First-principles data

| Crystal | Space group | measured | Method | Result |
|---|---|---|---|---|
| Sr4Cu2N | I4/mmm | - | r²SCAN | density ρ 3.973 g/cm³; mean nearest-neighbour (NN) spacing 2.738 Å; cell length a 5.147 Å; c 15.51 Å; mean bond length between the Cu site and its 9 nearest neighbours 3.441 Å |
| ZrHf3N4 | I4/mmm | - | r²SCAN | density ρ 12.11 g/cm³; mean nearest-neighbour (NN) spacing 2.256 Å; cell length a 4.542 Å; c 9.077 Å; mean bond length between the Hf site and its 6 nearest neighbours 2.267 Å |
| Ta4CrRu3N4 | I4mm | - | r²SCAN | density ρ 13.40 g/cm³; mean nearest-neighbour (NN) spacing 2.117 Å; cell length a 4.260 Å; c 15.49 Å; average distance between each Cr atom and its closest neighbour 2.082 Å; average distance between each Ru atom and its closest neighbour 2.101 Å |
| MoP2 | C2/m | c = 7.472 Å (X-ray diffraction, on the paper's own axes) | r²SCAN | density ρ 5.969 g/cm³; mean nearest-neighbour (NN) spacing 2.391 Å; cell length a 8.478 Å; b lattice parameter 3.170 Å; c 7.491 Å; β (conventional cell) 119.2 ° |
| TiAs2O6F2 | P-3m1 | - | HSE06+D3 | density ρ 3.517 g/cm³; mean nearest-neighbour (NN) spacing 1.686 Å; cell length a 5.466 Å; mean interatomic distance between arsenic and its 4 nearest neighbouring atoms 1.665 Å |
| La2RuGe | Amm2 | - | PBEsol | density ρ 7.754 g/cm³; b lattice parameter 4.541 Å; mean bond length between the Ru site and its 9 nearest neighbours 3.014 Å |
| CsK3Te2 | P-4m2 | - | r²SCAN | density ρ 2.819 g/cm³; mean nearest-neighbour (NN) spacing 3.619 Å; cell length a 5.949 Å; c 8.411 Å; mean bond length between the Te site and its 8 nearest neighbours 3.644 Å |
| TaHfVN3 | P-6 | - | r²SCAN | density ρ 11.41 g/cm³; mean nearest-neighbour (NN) spacing 2.100 Å; cell length a 5.152 Å; c 2.865 Å; mean bond length between the Hf site and its 3 nearest neighbours 2.089 Å |
| MgCd5HfO8 | Immm | - | r²SCAN | density ρ 7.440 g/cm³; mean nearest-neighbour (NN) spacing 2.201 Å; cell length a 6.473 Å; b lattice parameter 6.626 Å; c 9.293 Å; mean interatomic distance between magnesium and its 6 nearest neighbouring atoms 2.228 Å |
| CdY2PbO6 | R3 | - | r²SCAN | density ρ 6.864 g/cm³; mean nearest-neighbour (NN) spacing 2.198 Å; cell length a 5.735 Å; c 15.12 Å; mean bond length between the Y site and its 6 nearest neighbours 2.289 Å |
| In2GaAlSb4 | I-4 | - | r²SCAN | density ρ 5.277 g/cm³; mean nearest-neighbour (NN) spacing 2.708 Å; cell length a 6.359 Å; c 12.66 Å; mean interatomic distance between antimony and its 4 nearest neighbouring atoms 2.752 Å |
| B7P2Bi3Sb2 | R3m | - | r²SCAN | density ρ 6.929 g/cm³; mean nearest-neighbour (NN) spacing 2.159 Å; cell length a 3.652 Å; c 62.76 Å; mean bond length between the Bi site and its 4 nearest neighbours 2.308 Å |
| InAl4Sb3As2 | I-4m2 | - | r²SCAN | density ρ 4.401 g/cm³; mean nearest-neighbour (NN) spacing 2.598 Å; cell length a 4.290 Å; c 30.26 Å; mean bond length between the Sb site and its 4 nearest neighbours 2.656 Å |
| Ag2AuCu2 | Cm | - | r²SCAN | density ρ 11.88 g/cm³; mean nearest-neighbour (NN) spacing 2.657 Å; cell length a 8.420 Å; b lattice parameter 4.047 Å; c 5.858 Å; β (conventional cell) 130.9 ° |
| CsK3Zn2Se4 | Cm | - | r²SCAN | density ρ 3.695 g/cm³; mean nearest-neighbour (NN) spacing 2.851 Å; cell length a 15.20 Å; b lattice parameter 6.499 Å; c 7.144 Å; β (conventional cell) 117.4 ° |
| ZnPtO3 | R3c | - | HSE06 | density ρ 9.781 g/cm³; mean nearest-neighbour (NN) spacing 1.984 Å; cell length a 5.192 Å; c 13.46 Å; mean interatomic distance between zinc and its 6 nearest neighbouring atoms 2.120 Å |
| ScInCdSe3 | Cmcm | - | PBEsol | density ρ 5.724 g/cm³; mean nearest-neighbour (NN) spacing 2.693 Å; cell length a 3.986 Å; b lattice parameter 14.02 Å; c 10.57 Å; mean bond length between the Cd site and its 4 nearest neighbours 2.604 Å |
| ZrRh2Ga | I4/mmm | - | r²SCAN | density ρ 9.816 g/cm³; mean nearest-neighbour (NN) spacing 2.735 Å; cell length a 4.226 Å; c 6.949 Å; mean bond length between the Zr site and its 12 nearest neighbours 2.820 Å |
| L21 VCo2Al | - | a = 5.77 Å (L2_1/B2, partial B2 disorder) | r²SCAN | density ρ 6.950 g/cm³; mean nearest-neighbour (NN) spacing 2.477 Å; cell length a 5.720 Å; mean bond length between the Co site and its 8 nearest neighbours 2.477 Å |
| Sc3SeS | P2/m | - | r²SCAN | density ρ 3.934 g/cm³; mean nearest-neighbour (NN) spacing 2.624 Å; cell length a 6.361 Å; b lattice parameter 3.656 Å; c 9.178 Å; β (conventional cell) 103.4 ° |
| TaMo5 | Cmmm | - | r²SCAN | density ρ 11.45 g/cm³; mean nearest-neighbour (NN) spacing 2.735 Å; cell length a 4.487 Å; b lattice parameter 9.536 Å; c 4.480 Å; mean bond length between the Mo site and its 8 nearest neighbours 2.746 Å |
| KNaSn2Br6 | R3 | - | r²SCAN | density ρ 3.506 g/cm³; mean nearest-neighbour (NN) spacing 2.843 Å; cell length a 7.923 Å; c 20.36 Å; mean interatomic distance between tin and its 6 nearest neighbouring atoms 3.058 Å |
| Ba8CuAu3 | C2/m | - | r²SCAN | density ρ 5.820 g/cm³; mean nearest-neighbour (NN) spacing 3.412 Å; cell length a 11.45 Å; b lattice parameter 11.46 Å; c 8.138 Å; β (conventional cell) 110.6 ° |
| NbNiAg | P6_3/mmc | - | r²SCAN | density ρ 9.666 g/cm³; mean nearest-neighbour (NN) spacing 2.580 Å; cell length a 4.399 Å; c 5.320 Å; mean bond length between the Ni site and its 11 nearest neighbours 2.740 Å |